Task: estimate the hybrid DFT (HSE06) result for K<sub>2</sub>CdSiS<sub>4</sub> (space group I-42m).
Answer: volume 25 Å³/atom

Q: What does r2SCAN+D3(BJ) give for La4CuIn3 (space group Pmm2) (-1% uniaxial strain along [010])?
A: The volume is 30 Å³/atom.

Task: estimate the r2SCAN+rVV10 result for LiSb3O4Cl2 (space group Amm2).
Answer: volume 16 Å³/atom

Q: What does AM05 give for BaSbBiO<sub>6</sub> (space group P312)?
A: The volume is 17 Å³/atom.

Task: estimate the SCAN result for NaLiAg<sub>2</sub>HfS<sub>4</sub> (space group P-42m) (+1% biaxial strain in the (001) plane).
Answer: volume 24 Å³/atom

Task: estimate the DFT (PBEsol) result for K2NiF4-type dicalcium silicate.
Answer: volume 11 Å³/atom
In the lab, Ca2SiO4 (P21/c) shows a volume of 14.02 Å³/atom (298 K, diffraction).

Task: estimate the PET-OMat-S (machine-learned potential) result for Ca<sub>4</sub>InGa<sub>5</sub>Si<sub>2</sub> (space group Imm2).
Answer: volume 24 Å³/atom

Task: estimate the BEEF-vdW result for Zr<sub>4</sub>C<sub>3</sub>N (space group Pm-3m).
Answer: volume 13 Å³/atom

Task: estimate the r2SCAN+SOC result for RuTaCN (space group Amm2).
Answer: volume 11 Å³/atom

Task: estimate the OFR2 result for PtSnS (space group Pca21).
Answer: volume 19 Å³/atom

Task: estimate the DFT (r2SCAN) result for W<sub>2</sub>Al (space group I4/mmm).
Answer: volume 16 Å³/atom

Q: What does hybrid DFT (HSE06) give for Sn2STe (space group R-3m)?
A: The volume is 28 Å³/atom.

Q: What does PBEsol+D3(BJ) give for Na<sub>4</sub>HgP<sub>2</sub> (space group R-3m)?
A: The volume is 24 Å³/atom.
Experimentally, it has a volume of 26.32 Å³/atom (diffraction).

Task: estimate the DFT (r2SCAN) result for MgIn<sub>2</sub>PbCl<sub>6</sub> (space group R3).
Answer: volume 29 Å³/atom

Q: What does rMS-RPBEl give for InAlGa2S6 (space group Cm)?
A: The volume is 21 Å³/atom.

Task: estimate the DFT (PBEsol) result for MgZn<sub>3</sub>Se<sub>4</sub> (space group Pm).
Answer: volume 23 Å³/atom